DFT results

| crystal | symmetry | system | functional | remark | theoretical band gap [eV] | observed |
|---|---|---|---|---|---|---|
| TlCdRhCl6 | P312 | -0.5% biaxial strain in the (10-10) plane | GW (G0W0@PBEsol) | - | 3.20 | - |
| SnGe2O6 | P-31m | - | TASK | - | 3.25 | - |
| W3S8O | Cmmm | at 4 GPa | HSE06 hybrid DFT | - | 0.00 | - |
| Ir3S8 | R-3 | - | DFT-LDA | - | 0.00 | - |
| Ca4N2ClI | P-6m2 | ε_[11-20] = -2%, uniaxial | HSE06 hybrid DFT | - | 3.32 | - |
| Cu2NiSr | R3m | - | TASK | - | 0.00 | - |
| CoAs2O6 | P-31m | - | HSE06 hybrid DFT | not the ground state | 4.13 | - |
| ordered Mg0.4Cd0.6S | R-3m | - | HSE06 hybrid DFT | - | 1.81 | - |
| L12 Ni3Pd | Pm-3m | - | HISS | - | 0.00 | - |
| chalcopyrite zinc germanium arsenide | I-42d | - | Hartree-Fock | - | 6.57 | band gap 1.15 eV |
| SnMn3As | P-4m2 | - | HISS | - | 0.00 | - |
| Al3CoTi2 | R-3m | pressure: 8 GPa | HSE06 hybrid DFT | - | 0.00 | - |
| Mo4Ta2Nb3 | P-3m1 | - | HSE06 hybrid DFT | - | 0.00 | - |
| Heusler MnCo2Si | Fm-3m | +4.5% biaxial strain in the (110) plane | WC | - | 0.00 | unstrained MnCo2Si (full-Heusler, Fm-3m): band gap 0 eV (metallic, no gap) |
| TaRbOBr4 | C2 | - | DD-RSH-CAM | - | 4.42 | - |
| NiFePt2Ca4N2 | I4/mmm | - | HSE06 hybrid DFT | doubtful | 0.00 | - |